Simulation summary

Cu2NiFe (I-4m2), at the lattice parameters of FePtCu2
functional: HSE06
magnetization M: 1.0 μB per atom

SnAlNi (F-43m), at the lattice parameters of NiAlGe
functional: mBEEF
magnetization M: 0.0 μB per atom

CmO2 (Fm-3m), (111) in-plane biaxial strain of -0.5%
functional: PBEsol
magnetization M: 2.0 μB per atom

L12 Fe3Pt (Pm-3m), +4.5% uniaxial strain along [110]
functional: r2SCAN
magnetization M: 2.3 μB per atom
experiment: unstrained Fe3Pt (Cu3Au (L1_2) type, ordered, Pm-3m): saturation moment per atom 2.2 μB (extrapolated to 0 K, magnetization)

MnYCsCl6 (P-31m)
functional: PBEsol+SOC
magnetization M: 0.6 μB per atom

GaNiCr4S8 (F-43m)
functional: PBEsol
magnetization M: 0.8 μB per atom

Ni2Ba3O5 (Cmmm)
functional: r2SCAN
magnetization M: 0.1 μB per atom

Au3V (Pm-3m), magnetic configuration: parallel
functional: PBEsol+SOC
magnetization M: 0.8 μB per atom

OsNa2Cl6 (R-3), (0001) in-plane biaxial strain of -1.5%, no out-of-plane cell relaxation
functional: rVV10
magnetization M: 0.2 μB per atom

SnAu14Mn (P4/mmm)
functional: r2SCAN
magnetization M: 0.3 μB per atom

HfV3CN3 (P4/mmm)
functional: r2SCAN
magnetization M: 0.5 μB per atom

MnMgO3 (Cmcm)
functional: PBEsol+SOC
remark: not the ground state
magnetization M: 0.6 μB per atom

L10 NiPt (P4/mmm), +4.5% shear strain between [001] and [100]
functional: r2SCAN
magnetization M: 0.6 μB per atom
experiment: unstrained Ni0.5Pt0.5 (alloy, Fm-3m): saturation moment per atom 0.22 μB (average moment per atom)

Al5Ni2RuCo2 (P4mm), uniaxial [001] strain of -3%
functional: r2SCAN
magnetization M: 0.1 μB per atom

Pt3VSe4Te4 (P3m1), (0001)-layered antiferromagnetic order
functional: HSE06+D3(BJ)
magnetization M: 0.0 μB per atom

Ni3Co5Fe2 (P3m1)
functional: r2SCAN
magnetization M: 1.7 μB per atom

FeSi4O4 (Cmmm)
functional: r2SCAN+rVV10
magnetization M: 0.3 μB per atom

MnRh2WO8 (Cmmm), -3.6% biaxial strain in the (100) plane, other dimensions held
functional: OFR2
magnetization M: 0.2 μB per atom

Ga6Mn5 (Immm)
functional: HSE06
remark: doubtful: it relaxed to a cell whose proportions differ from the given one's by over 8%
magnetization M: 1.8 μB per atom

MnTiO4 (P21/c), (001) in-plane biaxial strain of +2%, no out-of-plane cell relaxation
functional: HSE06
magnetization M: 0.0 μB per atom

FeCo2Ga (P4/mmm)
functional: HSE06
magnetization M: 1.4 μB per atom
experiment: FeCo2Ga (Fm-3m): saturation moment per atom 1.292 μB

Li8Mn3Hf (P3m1)
functional: r2SCAN
remark: not the ground state
magnetization M: 1.0 μB per atom

NiK2Br4 (I4/mmm)
functional: HSE06
magnetization M: 0.3 μB per atom

KNiAu3C6N6 (P312)
functional: PBEsol
magnetization M: 0.1 μB per atom